| formula | space group | case | lab value | method | remark | result |
|---|---|---|---|---|---|---|
| RhCo3Al4 | P4/mmm | - | - | r2SCAN | - | lattice parameter a 2.867 Å; length of lattice vector c 11.44 Å; density 6.845 g/cc; average nearest-neighbour interatomic distance 2.469 Å; shortest bond length from Rh to its first coordination sphere 2.548 Å; largest Rh–ligand distance in the first coordination shell 2.926 Å |
| Ca1 F6 Mn1 | Fm3̄m | - | - | PBEsol | - | ΔHf -2.97 eV/atom |
| Au1 Sn1 | P6/mmm | - | Au1 Sn1 (P63/mmc): formation enthalpy = -30.5 kJ/mol, or -0.158 eV per atom (at 273 K, by metal solution calorimetry) | LDA | doubtful: it relaxed to a cell whose proportions differ from the given one's by over 8% | ΔHf 0.08 eV/atom |
| Ag8 Ni1 | I4/mmm | +3% equibiaxial strain in (001) | - | PBEsol | doubtful | electronic density of states near the Fermi level (within about 0.2 eV) 0.336 states/eV per atom |
| rutile plumbic oxide | - | +4.5% [001]/[110] shear strain | - | PBEsol | - | strain energy 3.939 meV atom⁻¹; shear stress component 1.973 GPa |
| Nb5Si3 | I4/mcm | -2.4% biaxial strain in the (110) plane | - | r2SCAN | - | εzz (z normal to the (110) plane) 1.624 % |
| Nb3VC3 | R3m | - | - | WC | - | electronic density of states near the Fermi level (within about 0.2 eV) 0.482 states/eV per atom |
| Cr1 Cu1 Ga2 Ir2 Ti2 | P4̄m2 | +0.5% [100] uniaxial strain | - | PBEsol | - | total magnetic moment per atom 0.15 μB/atom |
| Ga1 Se1 Te1 Tl1 | P6̄m2 | -3% equibiaxial strain in (0001) | - | r²SCAN+D3(BJ) | - | εzz (z normal to the (0001) plane) 2.750 % |
| As₂Se₃ (diarsenic triselenide) | C2/m | P = 3 GPa | As2Se3 (phase not stated) at ambient pressure: electron mass = 0.36 m_e | rev-vdW-DF2 | doubtful: the gap is so narrow that the bands may be inverted | average electron effective mass 0.17 m_e |
| Se4 Te2 V1 W2 | P3m1 | (0001) in-plane biaxial strain of -3%, no out-of-plane cell relaxation | - | PBEsol+DMFT | - | largest persistent d-electron local moment in the paramagnet 0.909 μ_B; max. d-shell μ_inst 2.098 μ_B; ratio of the quasiparticle effective mass to the band mass 1.673 |
| Ag1 Au1 In4 | Pmma | - | - | HSE06 | - | electronic density of states near the Fermi level (within about 0.4 eV) 0.290 states/eV per atom |